Simulation summary

At the hybrid DFT (HSE06) level, TiTa₂Ge [Cmcm] shows an average volume per atom of 16.5 Å^3/atom.
At the DFT (PBEsol) level, AlSb shows an average volume per atom of 29.2 Å^3/atom. When it is measured, the volume is 28.86 Å³/atom (diffraction).